Calculated properties

With MACE-MPA-0 (machine-learned potential), we obtain for V₂SiO₅ in I4₁/amd (uniaxial [001] strain of -3%) (remark: without LO-TO splitting) an ω_max(Γ) of 898 1/cm. With vdW-DF3-opt2, we obtain for zirconium dialuminide (ZrAl₂) in P6/mmm a wavenumber of the lowest-lying optical phonon at the Brillouin zone centre (negative if imaginary) of 140.2 1/cm. Calculations on PbGe in C2/m (pressure: 2 GPa) with HSE12 yield a calculated band-gap energy of 0.00 eV. Calculations on InCuMgTeS₂ in Cm with MACE-MPA-0 (machine-learned potential) yield a bulk modulus B_0 of 53 GPa. With r²SCAN, we obtain for Sn₅HfSe₁₂ in C2 a polycrystalline transverse sound velocity of 1.190 km/s and a Debye temperature derived from elastic moduli of 119.5 K. Calculations on TaLaBa₂O₆ in R-3 with r2SCAN+rVV10 yield an enthalpy of formation of -3.44 eV atom⁻¹. With PET-MAD-S 1.6 (machine-learned potential), we obtain for Nb₂ZrC₂ in Immm (remark: without LO-TO splitting) an ω_max(Γ) of 599 1/cm. Calculations on TaTiN2 in P-62m with GGA-PBEsol (remark: without LO-TO splitting) yield an ω_max(Γ) of 656 1/cm. Calculations on Al₂In₃P₃Sb₂ in R3m with r²SCAN (remark: without LO-TO splitting) yield an ω_max(Γ) of 429 1/cm. With GGA-PBEsol, we obtain for SrNa6F8 in R-3 a bulk modulus B_0 of 44 GPa. Calculations on ReRh2 in Cmcm (-1% biaxial strain in the (010) plane) with SevenNet-0 (machine-learned potential) yield a wavenumber of the lowest-lying optical phonon at the Brillouin zone centre (negative if imaginary) of 29.35 1/cm. With GGA-PBEsol, we obtain for FeB-type hafnium monosilicide (pressure: 7.5 GPa) a near-Fermi-level density of states (DOS, window half-width ≈ 0.2 eV) of 0.215 states/eV per atom. Calculations on GaPdZr in P-6m2 with PET-OMat-S (machine-learned potential) yield an enthalpy of formation of -0.72 eV atom⁻¹. Calculations on 2H-MoTe2 in P63/mmc (+4.5% shear strain between [1-100] and [0001]) with r2SCAN+rVV10 (remark: without LO-TO splitting) yield an ω_max(Γ) of 294 1/cm. Experiment gives unstrained MoTe2 (P63/mmc) a highest zone-centre phonon of 290 cm⁻¹ (micro-Raman). Calculations on CaPd2Sn in R-3m (+3% uniaxial strain along [1-100]) with HSE06 yield a near-Fermi-level density of states (DOS, window half-width ≈ 0.2 eV) of 0.425 states/eV per atom, a Fermi velocity averaged over the Fermi surface of 8.187 10⁵ m/s, an E_strained − E_unstrained of 5.934 meV per atom and a uniaxial tensile stress (negative in compression) of 3.025 GPa. With r²SCAN, we obtain for W₅Ta₂ in R-3m a wavenumber of the lowest-lying optical phonon at the Brillouin zone centre (negative if imaginary) of 136.7 1/cm. With r²SCAN, we obtain for SnMo₄GeC₂ in P-6m2 an electron-phonon resistivity at 300 K of 48.4 uOhm cm. With MACE-MPA-0 (machine-learned potential), we obtain for CoAuCu in P3m1 (+1% biaxial strain in the (11-20) plane) a wavenumber of the lowest-lying optical phonon at the Brillouin zone centre (negative if imaginary) of 64.20 1/cm. With BEEF-vdW, we obtain for Hg₃SeTe₂ in I-4m2 (uniaxial [100] strain of -1.5%) (remark: without LO-TO splitting) an ω_max(Γ) of 134 1/cm. With B1WC, we obtain for Ba₄O₃ in P-43m a calculated band-gap energy of 0.64 eV. With GGA-PBEsol, we obtain for FeRbO₆Cl in P312 (remark: without LO-TO splitting) an ω_max(Γ) of 783 1/cm. Calculations on zinc-blende ZnO (+1.6% (110) biaxial strain, out-of-plane dimension fixed) with r2SCAN0 yield a calculated band-gap energy of 3.27 eV. Experiment gives unstrained ZnO (zinc blende, F-43m) a band gap of 3.27 eV. With r²SCAN, we obtain for ZrVC in I-42d a calculated band-gap energy of 0.00 eV. With SCAN, we obtain for rock-salt scandium(III) nitride (uniaxial [111] strain of +4.5%) a volume per atom of 11.7 Å^3/atom. In the lab, unstrained ScN (Fm-3m) shows a volume of 11.46 Å³/atom (diffraction). With GGA-PBEsol, we obtain for VRu2Zn in P4/mmm (-1% uniaxial strain along [110]) a volume per atom of 13.1 Å^3/atom. Calculations on Zn₃Be₃Se₅Te in P3m1 with r²SCAN yield an electron effective mass of 0.19 m_0. Calculations on SnInLi₆ in P-6m2 with MACE-MPA-0 (machine-learned potential) yield an enthalpy of formation of -0.27 eV atom⁻¹. With GGA-PBEsol, we obtain for Zn₂Mg₂STeSe₂ in Pmm2 a G_VRH of 19.64 GPa, a polycrystalline Young's modulus (Hill) of 52.47 GPa, a highest Gamma-point phonon wavenumber of the calculated cell of 338.9 1/cm, an energy relative to the composition-weighted average of Mg₂Zn₂STe₃ and Mg₂Zn₂SSe₃ in their Pmm2 forms of 9.174 meV per atom, a polycrystalline Poisson's ratio ν (Hill average) of 0.336 and a polycrystalline longitudinal sound velocity of 4.368 km/s. Calculations on Al₂Sc in P6₃/mmc with HSEsol+SOC yield a volume per atom of 17.7 Å^3/atom. With MS-PBEl, we obtain for Zr2Cd3 in P4/nmm (remark: doubtful: it includes the strain energy of another functional's geometry) an enthalpy of formation of -0.16 eV atom⁻¹. Calculations on CuGaSTe in I212121 with PET-MAD-S 1.6 (machine-learned potential) (remark: without LO-TO splitting) yield an ω_max(Γ) of 304 1/cm. With PET-OMAD-S (machine-learned potential), we obtain for Ag₂BaSiSe₄ in I-42m a wavenumber of the lowest-lying optical phonon at the Brillouin zone centre (negative if imaginary) of -47.91 1/cm.